When 6H-rubidium zinc fluoride is calculated with r²SCAN (remark: without LO-TO splitting), the maximum zone-center phonon frequency (no LO-TO splitting) is 510 cm⁻¹. When Zn5SeS4 (P3m1) is calculated with r²SCAN (remark: without LO-TO splitting), the maximum zone-center phonon frequency (no LO-TO splitting) is 339 cm⁻¹. When Be1 Sb2 (C2/c) is calculated with r2SCAN+rVV10 (remark: without LO-TO splitting), the maximum zone-center phonon frequency (no LO-TO splitting) is 533 cm⁻¹. When Al20 La1 V2 (Fd-3m) is calculated with r²SCAN (remark: without LO-TO splitting), the maximum zone-center phonon frequency (no LO-TO splitting) is 431 cm⁻¹. We ran r²SCAN on O12 Sc2 Se4 Sr1 (P-1) (remark: without LO-TO splitting) and found that its maximum zone-center phonon frequency (no LO-TO splitting) is 877 cm⁻¹. We ran r2SCAN+U on Bi5 O12 V2 (C2) (remark: has imaginary modes; without LO-TO splitting) and found that its maximum zone-center phonon frequency (no LO-TO splitting) is 735 cm⁻¹. We ran r2SCAN+rVV10 on Bi2Te3 (bismuth telluride) (P-3m1) (remark: without LO-TO splitting) and found that its maximum zone-center phonon frequency (no LO-TO splitting) is 147 cm⁻¹. In experiments on Bi2Te3 (R-3m), the highest zone-centre phonon is 132.1 cm⁻¹ (Raman). We ran r²SCAN on Be1 Cd1 Se2 (Cm) (remark: without LO-TO splitting) and found that its maximum zone-center phonon frequency (no LO-TO splitting) is 494 cm⁻¹.